First-principles data

Compound	Space group	System	Theory	Remark	ω_max(Γ) [cm⁻¹]	measured
Sc3Sb2Se	No. 164	-	PBEsol	without LO-TO splitting	238	-
infinite-layer SrCuO2	P4/mmm	+2.25% uniaxial strain along [100]	HSE06	without LO-TO splitting	541	unstrained SrCuO2 (Cmcm): highest zone-centre phonon 580 cm⁻¹ (single crystal, polarized far-infrared reflectivity fit)
InNbO3	No. 160	-	HSE12	without LO-TO splitting	647	-
ZrRhPdAu	No. 47	uniaxially strained by -0.8% along [010]	r²SCAN	without LO-TO splitting	194	-
MgTl2Se4	No. 111	-	PET-OMAD-S (machine-learned potential)	without LO-TO splitting	291	-
zircon-type scandium vanadate	-	at 6 gigapascals	PBEsol	without LO-TO splitting	953	ScVO4 (I41/amd) at ambient pressure: highest zone-centre phonon 914.2 cm⁻¹ (powder, Raman)
CdMnTe2	No. 25	lattice parameters set to CdZnTe2 values	PBEsol	without LO-TO splitting	205	-
2H-tantalum disulfide	-	under biaxial strain of -3% in the (0001) plane	HSE06+D3(BJ)	without LO-TO splitting	440	unstrained TaS2 (2H, P63/mmc): highest zone-centre phonon 400 cm⁻¹ (Raman spectroscopy)
rock-salt SrO	Fm-3m	-2.4% uniaxial strain along [111]	r²SCAN	without LO-TO splitting	222	unstrained SrO (Fm-3m): highest zone-centre phonon 227 cm⁻¹ (infrared dielectric response)
Ni6SnSb	No. 187	-	vdW-DF2	without LO-TO splitting	213	-
Ga4AlAs5	Imm2	-	PBEsol	without LO-TO splitting	358	-
BClBrI	No. 11	at 3 gigapascals	HSE06+D3	without LO-TO splitting	913	-
Zr2VIn3	R-3m	-	r²SCAN	without LO-TO splitting	335	-
ThNBr	P4/nmm	-1% biaxial strain in the (001) plane	LDA	doubtful: it relaxed to a cell whose proportions differ from the given one's by over 8%; without LO-TO splitting	571	-
BaAgAuTe2	No. 67	-	PET-OMAD-S (machine-learned potential)	without LO-TO splitting	198	-
indium sulfide	No. 166	-	LDA	without LO-TO splitting	293	In2S3 (beta, I41/amd): highest zone-centre phonon 368 cm⁻¹ (300 K, Raman)